Simulation summary

With MS2, we obtain for tetragonal Ac1 In1 O1 Se2 in P4/nmm, tetragonal a reciprocal of the direction-averaged inverse hole effective mass of 0.505 m₀. Calculations on CdZn3SeTe3 in Amm2 with DFT-HSE06 yield a calculated min. direct gap of 1.179 eV. With DFT-HSE06, we obtain for K2MoF6 in P-3m1 a total magnetic moment per atom of 0.2 Bohr magnetons per atom. With DFT-r2SCAN, we obtain for CsRbSn2O3 in R-3m (+2.4% shear strain between [1-100] and [0001]) a reciprocal of the direction-averaged inverse hole effective mass of 0.263 m₀, a strain energy of 0.704 meV per atom and a tangential stress of 0.368 GPa. Calculations on VBr3 in C2/m (spins alternating (001) planes) with rVV10 yield a total magnetic moment per atom of 0.0 Bohr magnetons per atom. Calculations on monoclinic Ag1 Cd1 K1 S2 in P2/c, monoclinic with DFT-r2SCAN yield a reciprocal of the direction-averaged inverse hole effective mass of 1.038 m₀. Calculations on trigonal Mn1 O6 Sr1 W1 in P312, trigonal with DFT-r2SCAN yield a reciprocal of the direction-averaged inverse hole effective mass of 1.871 m₀, a G<sub>VRH</sub> of 49.74 GPa, a VRH-averaged elastic modulus E of 129.7 GPa, a single-crystal elastic constant C11 of 243.5 GPa, a single-crystal elastic constant C12 of 111.0 GPa and a single-crystal elastic constant C13 of 62.48 GPa. With DFT-r2SCAN, we obtain for wolframite-type manganese(II) molybdate ((001) plane strained biaxially by -2.25%) an average volume per atom of 11 Å^3/atom. When unstrained MnMoO4 (C2/m) is measured, the volume is 14.23 Å³/atom (diffraction). Calculations on 2H-ScCuO2 in P63/mmc (-0.75% uniaxial strain along [0001]) with DFT-PBEsol yield a calculated electronic band gap of 2.4 eV. Experiment gives unstrained ScCuO2 (phase not stated) an optical gap of 3.3 eV. With DFT-r2SCAN, we obtain for tetragonal Ta<sub>2</sub>C (ditantalum carbide) in I4/mcm, tetragonal an average volume per atom of 13 Å^3/atom. When Ta2C (P-3m1) is measured, the volume is 13.77 Å³/atom (293 K, diffraction). Calculations on tetragonal As2 Ba1 Mn1 O2 Sr1 Zn2 in I4mm, tetragonal ((001) plane strained biaxially by -0.5%) with DFT-PBEsol yield a total magnetic moment per atom of 0.5 Bohr magnetons per atom. With EAM (force field), we obtain for rhombohedral Cu2 Pd3 in R-3m, rhombohedral a lowest zone-center optical phonon frequency (negative if imaginary) of 50.63 cm-1. With r²SCAN+rVV10, we obtain for orthorhombic Co2 Mo1 Si3 Ti3 in Amm2, orthorhombic ((001) plane strained biaxially by -2%) a DOS within ~0.2 eV of E<sub>F</sub> of 0.514 states/eV per atom. Calculations on TaTiCo2 in P4/mmm (-4.5% uniaxial strain along [001]) with DFT-r2SCAN yield an average lateral strain of 1.607 %. Calculations on orthorhombic Al1 Ca3 N1 Sb2 in Immm, orthorhombic with MS1 yield an average volume per atom of 23 Å^3/atom. Calculations on Ni3Fe in Pmmm with DFT-r2SCAN yield a compression modulus of 208 GPa.